DFT results

Q: What does r2SCAN+U give for Sr4Ti5O14 in C2/m, monoclinic?
A: The magnetic moment per atom is 0.00 μB/atom.

Q: What does r2SCAN+rVV10 give for HfZr2Ge3Sb2Te in P4/nmm, tetragonal?
A: The density is 8.34 g/cm³, the signed distance to the hull of all other phases (positive above) is 7 meV atom⁻¹, the cohesive energy of the solid is 5.04 eV/atom and the N(EF) is 0.23 per eV per atom.

Task: estimate the r2SCAN result for the (10-11) face of MnFe3Si4 in R3, rhombohedral.
Answer: γ_surf 1.95 J m⁻²

Task: estimate the PBEsol result for bismuth diselenide in P-3m1, trigonal.
Answer: enthalpy of formation -0.18 eV/atom

As measured, SrMnO3 (4H hexagonal perovskite, P63/mmc) has a band gap of 2.5 eV (film, UV-Vis transmission).
Task: estimate the HSE06 result for strontium manganite in Pm-3m, cubic.
Answer: theoretical minimum vertical gap between the valence and conduction bands 1.98 eV, density 5.86 g/cm³ and signed distance to the hull of all other phases (positive above) 48 meV atom⁻¹

Q: What does r2SCAN+rVV10 give for MnW16ReS36 in Pm, monoclinic?
A: The enthalpy of formation is -0.86 eV/atom.

Task: estimate the r2SCAN (on a learned potential's structures, which DFT didn't relax again where its forces were small, with any size correction from that potential's own relaxations) result for MoPO4 in Cmcm (ion: Cu, by: interstitial, directions: 1).
Answer: copper interstitial migration energy along the most favorable pathway 2.01 eV

Task: estimate the r2SCAN result for Cu55Au4Si7 in P-1, triclinic.
Answer: average volume per atom 12.0 Å³ per atom